Experimentally, LiAlO2 (R-3m) has a density of 3.41 g/cm³ (α) and a = 2.799, c = 14.18 Å.
Q: What does DFT-PBEsol give for alpha-lithium aluminum oxide in #166?
A: The ρ is 3.401 g cm⁻³, the mean nearest-neighbor separation is 1.962 Å, the a is 2.803 Å, the c lattice constant is 14.19 Å and the mean distance between the aluminum site and the 6 closest atoms is 1.915 Å.

Task: estimate the DFT-PBEsol result for ordered Ga0.75Al0.25P in #160.
Answer: ρ 3.703 g cm⁻³, mean nearest-neighbor separation 2.356 Å, a 3.851 Å, c lattice constant 37.72 Å and mean distance between the phosphorus site and the 4 closest atoms 2.358 Å

Q: What does DFT-PBEsol give for intermetallic Ta7W in #229?
A: The ρ is 17.38 g cm⁻³, the mean nearest-neighbor separation is 2.823 Å, the a is 6.520 Å, the mean interatomic distance between tungsten and its 8 nearest neighbouring atoms is 2.823 Å and the mean interatomic distance between tantalum and its 8 nearest neighbouring atoms is 2.823 Å.

Task: estimate the DFT-r2SCAN result for MoAl2 in P6/mmm.
Answer: ρ 5.542 g cm⁻³, mean nearest-neighbor separation 2.587 Å, a 4.387 Å, c lattice constant 2.696 Å and mean distance between the aluminum site and the 3 closest atoms 2.533 Å